First-principles data

According to MACE-MPA-0 (machine-learned potential), NbNiAl2 [I-4m2, tetragonal] (remark: without LO-TO splitting) has a highest-frequency Γ mode without LO–TO splitting of 354 cm⁻¹.

At the MACE-MPA-0 (machine-learned potential) level, HfSnSiGeO8 [I-4m2, tetragonal] (remark: without LO-TO splitting) shows a highest-frequency Γ mode without LO–TO splitting of 939 cm⁻¹.

According to MACE-MPA-0 (machine-learned potential), Zn6B2C3O3 [Pmm2] (remark: without LO-TO splitting) has a highest-frequency Γ mode without LO–TO splitting of 1518 cm⁻¹.

At the PBE level, B2 TiRu [Pm-3m] (remark: without LO-TO splitting) shows a highest-frequency Γ mode without LO–TO splitting of 220 cm⁻¹.

According to PET-MAD-S 1.6 (machine-learned potential), PbSi4CGe4 [R3m, rhombohedral] (remark: without LO-TO splitting) has a highest-frequency Γ mode without LO–TO splitting of 484 cm⁻¹.

At the PET-OMat-S (machine-learned potential) level, Y2RuAlO6 [Fm-3m, cubic] (remark: without LO-TO splitting) shows a highest-frequency Γ mode without LO–TO splitting of 867 cm⁻¹.

According to PBEsol, Ag2CuAl [P4/mmm] (remark: without LO-TO splitting) has a highest-frequency Γ mode without LO–TO splitting of 258 cm⁻¹.

At the PBE level, PbSnO3 [Pm-3m] (on the lattice of BaSnO3) (remark: without LO-TO splitting) shows a highest-frequency Γ mode without LO–TO splitting of 572 cm⁻¹.

In experiments on GaS (3R rhombohedral R-3m), the highest zone-centre phonon is 362 cm⁻¹ (film, Raman). At the PBE+D3(BJ) level, GaS [R-3m, rhombohedral] (remark: without LO-TO splitting) shows a highest-frequency Γ mode without LO–TO splitting of 368 cm⁻¹.

According to Stillinger-Weber (force field), CdHgTe2 [P-4m2] (+2% uniaxial strain along [100], other dimensions held) (remark: without LO-TO splitting) has a highest-frequency Γ mode without LO–TO splitting of 190 cm⁻¹.

At the SevenNet-l3i5 (machine-learned potential) level, K2NiO2 [I4/mmm, tetragonal] (biaxially strained by -1.2% in the (001) plane) (remark: without LO-TO splitting) shows a highest-frequency Γ mode without LO–TO splitting of 840 cm⁻¹.

In the lab, unstrained BeO (bromellite, P63mc) shows a highest zone-centre phonon of 1097 cm⁻¹ (Raman). According to revPBE+D3(BJ), wurtzite BeO [P63mc] (+2.4% biaxial strain in the (10-10) plane, other dimensions held) (remark: doubtful; without LO-TO splitting) has a highest-frequency Γ mode without LO–TO splitting of 936 cm⁻¹.